Simulation summary

Mg-Pt compound MgPt (P2_13), compare: structure / DFT (PBEsol) / volume V from the PBE functional revised for solids (PBEsol): 15.88 A^3/atom / energy of formation ΔEf (GGA-PBEsol): -0.658 eV atom⁻¹ [expt.: formation enthalpy -157 kJ/mol (give or take 0.022, at 298 K, by solution calorimetry)]